At the DFT-PBEsol level, Ta2Al3C4 (space group P63/mmc) (at 10 GPa) shows a density of states within about 0.4 eV of the Fermi level of 0.135 states/eV per atom.
According to PET-OMat-S (machine-learned potential), TaCu (space group Pm3̄m, #221) (P4/mmm starting geometry) has a bulk modulus of 185 GPa.
At the PET-OMAD-S (machine-learned potential) level, In₃YAl₂N₆ (space group Cm, #8) shows a volume of 14.1 Å³/atom.
At the PET-MAD-S 1.6 (machine-learned potential) level, Sr2Ag2AsPb (space group P-6m2) shows a volume of 27.6 Å³/atom.
According to DFT-PBE, YTiAl2O6 (space group I-42m) (remark: doubtful) has a mean distance from the Ti site to its 4 nearest neighbours of 2.131 Å.
According to PET-OMat-S (machine-learned potential), Fe₄Co (space group Fmmm, #69) (+1.5% strain applied along the [100] axis) has an energy relative to the unstrained cell of 1.145 meV/atom and a uniaxial stress, positive in tension of 2.096 GPa.
At the DFT (LDA) level, ZrSi₃C₄ (space group P3m1, #156) shows a hole mass (harmonic mean over directions) of 0.448 m_e.
According to DFT-PBE, YScInN₃ (space group P3m1, #156) (sheared by +4.5% between the [112̄0] and [11̄00] axes) has a static dielectric constant of 52.8.
At the PET-OMAD-S (machine-learned potential) level, CdS (space group P6₃/mmc, #194) shows a bulk modulus of 78 GPa. Measurements on CdS (P63mc) find a bulk modulus of 59 GPa.
According to DFT-r2SCAN, ordered Hf₀.₄Zr₀.₆O₂ (space group C2/m, #12) (remark: doubtful) has a hole mass (harmonic mean over directions) of 0.711 m_e.
According to optB88-vdW, LiTaO₃ (space group Cmcm, #63) (-3% (100) biaxial strain) has a calculated band gap of 3.66 eV. Measurements on unstrained LiTaO3 (R3c) find a band gap of 4.8 eV (powder, UV-vis diffuse reflectance).
At the DFT-PBE level, Zn₂HfSnO₆ (space group R3, #146) (remark: doubtful) shows a hole mass (harmonic mean over directions) of 3.089 m_e.
According to DFT-PBEsol, LiGaF₄ (space group P4̄3m, #215) has an electron effective mass of 0.72 m_e.
At the PBE+D3(BJ) level, ordered Mg₀.₅Cd₀.₅S₅ (space group C2/m, #12) shows a formation energy of -0.19 eV/atom.
According to PBE+D3(BJ), ordered Na₀.₅Li₀.₅H (space group P4/mmm, #123) (+2% (001) biaxial strain) has an electron effective mass of 0.46 m_e.
At the MACE-MPA-0 (machine-learned potential) level, CsLi₂CuO₂ (space group I4/mmm, #139) shows a lowest optical phonon at the zone centre (negative if imaginary) of 23.89 cm⁻¹.